Simulation summary

When ScIn5N6 in P-4m2 is calculated with r2SCAN50, the calculated minimum direct energy gap is 3.654 eV.
When open-framework Si (Si24) (under biaxial strain of +1% in the (010) plane) is calculated with mBJ, the calculated minimum direct energy gap is 1.200 eV. In experiments on unstrained Si (Cmcm), the smallest direct gap is 1.51 eV (single crystal, optical absorption).
When Ba2TlInBr5Cl in P1 is calculated with GW (G₀W₀@PBEsol), the calculated minimum direct energy gap is 5.358 eV.
When Li2BaSe2 in I4/mmm is calculated with rSCAN, the calculated minimum direct energy gap is 2.093 eV.